With r2SCAN meta-GGA, we obtain for C54 RuAl2 (-1.5% [010] uniaxial strain) an energy relative to the unstrained cell of 3.217 meV/atom and a uniaxial stress, positive in tension of -5.095 GPa.

With r2SCAN meta-GGA, we obtain for hexagonal TaTi3C2N2 in P-6m2, No. 187 a resistivity from phonons at 300 K (in the basal plane) of 50.30 μΩ cm, a resistivity from phonons at 300 K (along c) of 30.82 μΩ cm, an electron-phonon coupling constant λ of 0.747 and an electrons' mean free path at 300 K of 3.735 nm.

Calculations on TiP4 in C2/m with r2SCAN meta-GGA yield a volume of 17.0 Å³ per atom.

With DFT (PBEsol), we obtain for tetragonal YHf2N3 (yttrium hafnium nitride) in I4/mmm, No. 139 a lowest optical phonon at the zone centre (negative if imaginary) of 128.8 cm⁻¹.

Calculations on tetragonal intermetallic BaAu2Ga2 in I4/mmm, No. 139 with HSE12 yield a density of states within about 0.2 eV of the Fermi level of 0.428 states/eV per atom.

Calculations on NiGe2 in Fm-3m with PBEsol+DMFT yield a largest lasting moment of a d shell in the paramagnet of 0.027 μB, a largest instantaneous moment of a d shell of 0.985 μB and a mass enhancement of the quasiparticles of 1.103.

Calculations on Co7Al in Fm-3m (-0.75% uniaxial strain along [001]) with DFT (PBEsol) (remark: without LO-TO splitting) yield a top optical phonon of 389 cm⁻¹.

With r2SCAN meta-GGA, we obtain for rhombohedral LaSbO3 in R3m, No. 160 a volume of 20.6 Å³ per atom.

With DFT (PBEsol), we obtain for trigonal InGaPBi in P3m1, No. 156 a volume of 28.3 Å³ per atom.

With SOGGA, we obtain for orthorhombic Cu2PbTe3 (copper lead telluride) in Imm2, No. 44 a volume of 28.5 Å³ per atom.

Calculations on monoclinic HfNb2TiC4 (hafnium niobium titanium carbide) in P2/m, No. 10 with DFT-LDA yield an energy of formation of -0.82 eV per atom.

With LDA+SOC, we obtain for AuSn2 in R-3m (+2.25% shear strain between [11-20] and [0001]) a calculated band gap of 0.00 eV. Experimentally, unstrained AuSn2 (Pbca) has a band gap of 0 eV (a metal, no gap).

With BEEF-vdW, we obtain for triclinic ZnIn3PTeSe3 in P1, No. 1 a volume of 29.9 Å³ per atom.

Calculations on YSc3Al4Ge4 in Cm with DFT-LDA (remark: doubtful: it includes the strain energy of another functional's geometry) yield an energy of formation of -0.67 eV per atom.

With r2SCAN meta-GGA, we obtain for rhombohedral Lu3InC6N12 in R3, No. 146 a density of 4.449 g/cm³, a mean distance to the nearest neighbour of 1.411 Å, a lattice constant a of 6.228 Å, a lattice constant c of 29.33 Å, a mean distance from Lu to its 6 nearest neighbours of 2.299 Å and a mean distance from In to its 6 nearest neighbours of 2.256 Å.

With DFT (PBEsol), we obtain for TaNbV2Al2 in Imm2 a density of states within about 0.4 eV of the Fermi level of 0.861 states/eV per atom, a highest zone-centre vibration of the computed cell of 519.5 cm⁻¹ and an energy of mixing from TaVAl and NbVAl in the Imma structure of 2.022 meV/atom.

Calculations on orthorhombic NbMoN2 (niobium molybdenum nitride) in Pmc21, No. 26 with DFT (PBEsol) yield a volume of 10.3 Å³ per atom.

Calculations on tetragonal Ag2ZnGeTe4 in I-4, No. 82 (sheared by +1.2% between the [100] and [001] axes) with HSE06 hybrid DFT yield a calculated smallest direct gap of 0.868 eV.

With vdW-DF3-opt1, we obtain for 1T-TiSe2 in P-3m1, No. 164 (+2.4% [1-100] uniaxial strain) a volume of 21.3 Å³ per atom. Measurements on unstrained TiSe2 (P-3m1) find a volume of 21.60 Å³/atom (diffraction).

Calculations on tetragonal MgCd4O5 (magnesium cadmium oxide) in I4/m, No. 87 ((100)-plane biaxial strain: +1%) with HSE06 hybrid DFT yield a calculated band gap of 1.30 eV.

Calculations on SrAgP in P-6m2 with DFT (PBEsol) yield an elastic constant C13 of 25.62 GPa, an elastic constant C33 of 94.61 GPa, an elastic constant C44 of 27.89 GPa, a Poisson's ratio (Hill average) of 0.264, a longitudinal speed of sound in a polycrystal of 4.513 km/s and a transverse speed of sound in a polycrystal of 2.558 km/s.

With HSEsol, we obtain for orthorhombic SrYCuS3 (strontium yttrium copper sulfide) in Cmcm, No. 63 a calculated band gap of 2.19 eV.

With PET-OMat-S (machine-learned potential), we obtain for rhombohedral Au2SnSb (gold tin antimonide) in R-3m, No. 166 ((11-20)-plane biaxial strain: +1.5%) a lowest optical phonon at the zone centre (negative if imaginary) of 55.85 cm⁻¹.

With DFT (PBEsol), we obtain for trigonal GaB3As3Sb in P3m1, No. 156 an energy of formation of 0.16 eV per atom.

Calculations on half-Heusler NbRuSb in F-43m, No. 216 ((001) plane strained biaxially by -3.6%, remaining dimensions unchanged) with DFT-LDA yield a calculated band gap of 0.21 eV.

With DFT (PBEsol), we obtain for tetragonal Nb4Ir4Ga2BiSb in I-4, No. 82 an energy of formation of -0.44 eV per atom.

Calculations on triclinic Ga4Se3S5 in P1, No. 1 ((001)-plane biaxial strain: -1.2%) with DFT-LDA yield a volume of 21.2 Å³ per atom.

Calculations on trigonal Sb2GaN2As in P3m1, No. 156 with MS-B86bl (remark: doubtful: the gap is so narrow that the bands may be inverted) yield a mean electron mass of 0.14 electron masses.

With DFT (PBEsol), we obtain for rhombohedral BeHg2ZnTe4 (beryllium mercury zinc telluride) in R3m, No. 160 an energy of formation of -0.20 eV per atom.

With MACE-MPA-0 (machine-learned potential), we obtain for L12 TiCo3 in Pm-3m (-0.75% biaxial strain in the (001) plane) (remark: without LO-TO splitting) a top optical phonon of 286 cm⁻¹.

With SevenNet-l3i5 (machine-learned potential), we obtain for tetragonal intermetallic Au6Pd in P4/mmm, No. 123 a volume of 19.2 Å³ per atom.

Calculations on orthorhombic GaAlAs2 (gallium aluminum arsenide) in Pmm2, No. 25 with DFT-LDA (remark: doubtful: it includes the strain energy of another functional's geometry) yield an energy of formation of -0.39 eV per atom.